formula & symmetry & system & method & atomic volume [A^3/atom] & observed \\
\hline
Hf3Nb6C8 & P-31m & - & r²SCAN & 12.3 & - \\
Zn2GaO2(BO3) & Pbam & - & r²SCAN & 9.5 & - \\
Li31MnO8SeCl15 & P4mm & - & r²SCAN & 13.5 & - \\
Li2CaSiO4 (lithium calcium orthosilicate) & I-42m & - & r2SCAN+rVV10 & 10.1 & volume = 10.33 Å³/atom (diffraction) \\
BaSr2V2O8 & R-3m & - & r²SCAN & 14.5 & - \\
Pb26HgSe27 & Fm-3m & nonmagnetic calculation & HSEsol & 28.0 & - \\
MoTc2Be & Fm-3m & - & r²SCAN & 13.4 & - \\
CsCa3O & Amm2 & - & r²SCAN & 44.9 & - \\
Zr6TaIn3C6Bi2 & Pm & - & r2SCAN+rVV10 & 17.5 & - \\
24R-SiC & R3m & - & r²SCAN & 10.3 & volume = 10.37 Å³/atom (24-layer polytype, diffraction) \\
antifluorite dilithium oxide & - & - & r²SCAN & 8.0 & volume = 8.22 Å³/atom (diffraction) \\
Sr6NbO8 & Fm-3m & - & r²SCAN & 17.2 & - \\
Hf2OsSi2 & P4/mbm & - & r²SCAN & 16.2 & - \\
Cu2Ni4(TeO6)(TeO3)2 & P-1 & - & r2SCAN+U & 12.6 & - \\
K2NaYF6 & P21/c & - & r2SCAN+rVV10 & 16.0 & - \\
Ba2FeTaO6 (barium iron tantalate) & P4/mmm & - & r2SCAN+U & 13.5 & - \\
Sc2Co6B & I4/mmm & - & r²SCAN & 11.8 & - \\
CsSnP3 & R-3m & - & vdW-DF-cx & 30.6 & - \\
NaAg2Mg2Ga3S8 & Pc & - & HSE & 22.5 & - \\
K9Ni5Sn5O19 & P1 & - & r2SCAN+U & 13.3 & - \\
LiTl2ZnAlS4 & C222 & - & r²SCAN & 22.0 & - \\
ZrI2 (zirconium(II) iodide) & P63/mmc & - & rev-vdW-DF2 & 30.5 & ZrI2 (P21/m): volume = 31.61 Å³/atom (diffraction) \\
Lu3Ru2Ge3 & Cmcm & - & r²SCAN & 18.9 & - \\
CuVO3 & R3c & nonmagnetic calculation & r2SCAN+U & 9.9 & - \\
BaSr2RhPd2B3N3 & P-4m2 & - & r²SCAN & 15.1 & - \\
Cd16Zn15InPTe31 & Cm & - & HSEsol & 30.8 & - \\
Ti3W7N12 & P-31m & - & r²SCAN & 10.3 & - \\
Hf6Ga3Ge6SiTe2 & Imm2 & - & r2SCAN+rVV10 & 18.9 & - \\
Al3SbTe2Se & Pca21 & - & r2SCAN+rVV10 & 30.1 & - \\
TaNi2Pd & P21/m & - & r²SCAN & 13.2 & - \\
SiTe2 (silicon ditelluride) & I213 & - & r2SCAN+rVV10 & 41.6 & - \\
La5Al3Ge3O18 & P-1 & - & HSE & 11.2 & - \\